Computed values

Formula, Space group, Case, Functional, Remark, Result, experiment
HgPb₂TeO₆, No. 225, -, DFT-PBEsol, -, formation energy -0.9 eV/atom, -
InGa3O6, Cm, -, DFT (r2SCAN), -, calculated band gap 1.9 eV, (In0.25Ga0.75)2O3 (alloy): band gap = 4.55 eV (film)
L12 Ni₃Mn, -, -0.5% (111) biaxial strain, DFT-PBEsol, -, lattice constant a 3.496 Å; density 8.979 g/cm³; mean distance to the nearest neighbour 2.466 Å; shortest distance from Ni to its first shell of neighbours 2.466 Å; longest distance from Ni to its first shell of neighbours 2.478 Å; strain normal to the (111) plane 0.263 %, "unstrained Ni3Mn (cP4, Pm-3m): a = 3.58 Å"
HfZrSi₂O₈, No. 119, -, DFT-PBE, -, calculated band gap 4.7 eV, -
Co₄MgGe, No. 187, -, DFT (r2SCAN), -, density of states within about 0.2 eV of the Fermi level 0.994 states/eV per atom; spin polarisation near the Fermi level -68.55 %; largest spin moment on one atom 1.891 μB, -
RuNiSi₄, No. 166, -, PET-OMat-S (machine-learned potential), -, elastic constant C44 36.75 GPa; Poisson's ratio (Hill average) 0.401; longitudinal speed of sound in a polycrystal 6.061 km/s; transverse speed of sound in a polycrystal 2.466 km/s; elastic Debye temperature 342.2 K, -
Cu₂In₂SSe₃, No. 5, -, RPBE, doubtful: it includes the strain energy of another functional's geometry, formation energy -0.4 eV/atom, -
NaTi2CSb, P4/mmm, -, rSCAN, -, density of states within about 0.2 eV of the Fermi level 0.776 states/eV per atom, -
In₂BAlN₄, No. 8, -, DFT-PBE, -, volume 12 Å³/atom, -
rutile VO₂, -, -, DFT-PBEsol, -, density of states within about 0.2 eV of the Fermi level 0.504 states/eV per atom; spin polarisation near the Fermi level 82.71 %, -
Li₃TaO₄, No. 31, -, DFT-PBEsol, -, mean electron effective mass 0.67 m_e, -
LiRuN, P63mc, -, SevenNet-0 (machine-learned potential), -, shear modulus (Hill average) 12.43 GPa; Young's modulus (Hill average) 34.20 GPa; elastic constant C11 125.0 GPa; elastic constant C12 69.20 GPa; elastic constant C13 35.79 GPa; elastic constant C33 30.07 GPa, -
NaCl, -, -, GW (G0W0 from LDA), -, calculated band gap 7.9 eV, band gap = 8.97 eV
L12 Pd₃Pt, -, -, SevenNet-l3i5 (machine-learned potential), -, bulk modulus 189 GPa, -
InN, -, -, DFT-PBEsol, without LO-TO splitting, highest zone-center phonon frequency 561 cm-1, "InN (F-43m): highest zone-centre phonon = 457 cm⁻¹ (film, Raman scattering)"
SiO₂, No. 46, -, DFT-PBEsol, -, mean electron effective mass 0.61 m_e, "SiO2 (amorphous): electron mass = 0.5 m_e (film, tunnelling effective mass, thermally grown thin oxide, Fowler-Nordheim tunnelling)"
Ti₂Cl₃I₃, No. 6, -, RPBE, -, net magnetic moment 0.0 μB/atom, -
Ta3MoS6, R3, -, PET-OMAD-S (machine-learned potential), without LO-TO splitting, highest zone-center phonon frequency 455 cm-1, -
Rb₂SnF₆, No. 147, strained +5.4% in shear between [0001] and [11̄00], DFT-PBE, -, mean electron effective mass 0.71 m_e, -
Mn2OS, P21/m, -1.6% biaxial strain in the (100) plane, DFT-PBEsol, -, volume 13 Å³/atom, -
ZrNCl, -, 2D form, PBE0@PBE, -, ionization energy 7.7 eV, -
MgZnO₂, No. 12, -, DFT-PBE, -, formation energy -2.0 eV/atom, -
AlB7N6P2, Pm, at 0.5 GPa, GFN1-xTB (tight binding), -, density of states within about 0.4 eV of the Fermi level 0.164 states/eV per atom, -
CoPtNi₂Si₄, No. 11, +1.6% (001) biaxial strain, DFT-PBE, -, longest distance from Co to its first shell of neighbours 2.814 Å; strain normal to the (001) plane -1.406 %, -